Simulation summary

Sc8C3Se2 (space group C2/m) | r2SCAN | g(EF): 0.65 per eV per atom
LuBr3 (space group C2/m) | r2SCAN+rVV10 | theoretical band gap: 4.3 eV
Mn2FeI6 (space group C2/m) | r2SCAN+U+rVV10 | size of the spin moment per manganese atom with spin-orbit interaction included: 4.61 μ_B | size of the spin moment per iron atom with spin-orbit interaction included: 3.65 μ_B
orthorhombic CaAg3Al5 (space group Cmcm) | r2SCAN | reflectivity at 450 nm: 65 % | reflectivity at 550 nm: 63 % | reflectivity at 633 nm: 64 % | reflectivity at 650 nm: 64 %
orthorhombic AgAlP2S6 (space group Fdd2) | r2SCAN | Bader volume averaged over Ag sites: 20.4 Å³ | Bader volume averaged over Al sites: 4.8 Å³ | Bader volume averaged over P sites: 10.7 Å³ | Bader volume averaged over S sites: 29.2 Å³
trigonal BaHfRuO6 (space group P312) | r2SCAN | V/N: 16 Å^3/atom
CsLaP4O12 (space group P21) | r2SCAN | V/N: 17 Å^3/atom; vs lab value: volume = 16.23 Å³/atom (293 K, diffraction)
β-Ba3Y(BO3)3 | r2SCAN + SOC | r²SCAN energy gap with spin-orbit interaction: 5.39 eV
orthorhombic LiCoMnO4 (space group Imma) | r2SCAN+U | Co 3d orbital occupancy per atom: 7.2 | barycentre of the filled part of the Co 3d band referenced to the valence band edge Ev: -1.86 eV | Mn 3d orbital occupancy per atom: 4.8 | barycentre of the filled part of the Mn 3d band referenced to the valence band edge Ev: -4.13 eV | O 2p orbital occupancy per atom: 5.0 | barycentre of the filled part of the O 2p band referenced to the valence band edge Ev: -3.22 eV
Tl3V2Cl7 (space group Cmmm) | r2SCAN+U+rVV10 | conduction-band effective mass: 0.67 mₑ
orthorhombic Ti3TaSn2 (space group Cmmm) | r2SCAN | compression modulus: 130 GPa
monoclinic NbRu2P12 (space group C2/c) | r2SCAN | Nb 4d orbital occupancy per atom: 4.5 | occupied Nb 4d band centre relative to EF: -2.92 eV | Ru 4d orbital occupancy per atom: 7.3 | occupied Ru 4d band centre relative to EF: -3.61 eV | P 3p orbital occupancy per atom: 3.4 | occupied P 3p band centre relative to EF: -5.25 eV
cubic Tm5Mg24 (space group I-43m) | r2SCAN | elastic constant C11: 86.5 GPa | elastic constant C12: 21.0 GPa | elastic constant C44: 19.7 GPa
trigonal CeNiPuO6 (space group P-31c) | r2SCAN+U | mh (∥ ab): 20 mₑ | c-axis hole mass mh,c: 20 mₑ
tetragonal YbRuRhGe2 (space group I-4m2) | r2SCAN | Yb 5d orbital occupancy per atom: 1.7 | occupied Yb 5d band centre relative to EF: -4.01 eV | Yb 4f orbital occupancy per atom: 13.6 | occupied Yb 4f band centre relative to EF: -0.54 eV | Ru 4d orbital occupancy per atom: 7.5 | occupied Ru 4d band centre relative to EF: -2.31 eV
tetragonal YZr2Co3 (space group P4/mmm) | r2SCAN | Y 4d orbital occupancy per atom: 2.3 | occupied Y 4d band centre relative to EF: -1.95 eV | Zr 4d orbital occupancy per atom: 3.2 | occupied Zr 4d band centre relative to EF: -2.33 eV | Co 3d orbital occupancy per atom: 7.8 | occupied Co 3d band centre relative to EF: -2.17 eV
hexagonal MgIn2Ga6 (space group P6/mmm) | r2SCAN | In 5s orbital occupancy per atom: 1.1 | occupied In 5s band centre relative to EF: -5.18 eV | In 5p orbital occupancy per atom: 1.8 | occupied In 5p band centre relative to EF: -3.92 eV | Ga 4s orbital occupancy per atom: 1.3 | occupied Ga 4s band centre relative to EF: -5.57 eV
tetragonal Rb3UF8 (space group I4/mmm) | r2SCAN+U | closest U–F contact distance: 2.20 Å | closest Rb–F contact distance: 2.83 Å
CaNi2Sb2 (space group P4/nmm) | r2SCAN | Ni 3d orbital occupancy per atom: 9.0 | occupied Ni 3d band centre relative to EF: -1.88 eV | Sb 5s orbital occupancy per atom: 1.7 | occupied Sb 5s band centre relative to EF: -9.99 eV | Sb 5p orbital occupancy per atom: 3.9 | occupied Sb 5p band centre relative to EF: -3.73 eV
CaCl2 (space group Pbca) | HSE06 | theoretical band gap: 7.1 eV; vs lab value: CaCl2 (Pnnm): band gap = 10.5 eV (single crystal, XPS and quantum yield)
Cr3B7O13Br (space group F-43c) | r2SCAN+U | elastic constant C11: 346 GPa | elastic constant C12: 80.6 GPa | elastic constant C44: 92.9 GPa
C12H16CoN6O2S2 (space group P-1) | r2SCAN+rVV10 | ratio of bulk to shear moduli (K/G): 2.32 | vl: 3.65 km/s | vt: 1.91 km/s | average sound speed v_avg: 2.14 km/s | θD: 292 K | κph,min: 0.88 W/m-K
monoclinic TlAg2CrCl8 (space group P2/m) | r2SCAN+U+rVV10 | m*h,b: 1.7 mₑ | hole mass mh at 6 degrees from [101]: 5.9 mₑ
RhSF (space group P21/c) | r2SCAN | Bader volume averaged over Rh sites: 14.1 Å³ | Bader volume averaged over S sites: 17.7 Å³ | Bader volume averaged over F sites: 11.5 Å³
monoclinic Cu2AgAu2Al2 (space group C2/m) | r2SCAN | g(EF): 0.24 per eV per atom
cubic Ba4ScPu3O12 (space group Im-3m) | r2SCAN | formation energy from the elements: -3.3 eV atom⁻¹
tetragonal CaScTiIr2 (space group I-4m2) | r2SCAN | reflectivity at 450 nm: 45 % | reflectivity at 550 nm: 45 % | reflectivity at 633 nm: 47 % | reflectivity at 650 nm: 47 %
tetragonal TiNbCuAu (space group P4mm) | r2SCAN | unscreened Drude plasma frequency ħω_p: 3.23 eV | minimum unscreened ħω_p over polarizations: 2.00 eV | position of the lowest plasmon resonance: 14.60 eV | solar absorptance of an opaque sample: 43 % | daylight transmission at 10 nm thickness: 14 % | bandwidth of hyperbolic dispersion: 0.00 eV
hexagonal CeCuCd (space group P-62m) | r2SCAN | (ρλ)_max (worst transport axis): 21.3 ×10⁻¹⁶ Ω m² | degree of spin polarization of the current: -21 %
triclinic V(SO4)F (space group P-1) | r2SCAN+U | slope of Eg versus pressure: 2.0 meV/GPa | theoretical hydrostatic deformation potential of the gap (dE_g/dlnV): -0.11 eV | theoretical V(∂Eg^dir/∂V): -0.01 eV | volume scaling exponent of the magnetic moment: 0.00 | incompressibility K: 54.8 GPa
Cs5SbO4F2 (space group Amm2) | r2SCAN+rVV10 | electron effective mass along b: 0.50 mₑ | me* along a: 0.53 mₑ | effective mass of electrons along the crystallographic c axis: 0.55 mₑ
Ni7PtSi8 (space group P-1) | r2SCAN | elastic constant C24: 0.7 GPa | elastic constant C25: 0.8 GPa | elastic constant C26: 5.0 GPa | elastic constant C34: -1.5 GPa | elastic constant C35: 0.6 GPa | elastic constant C36: 10.7 GPa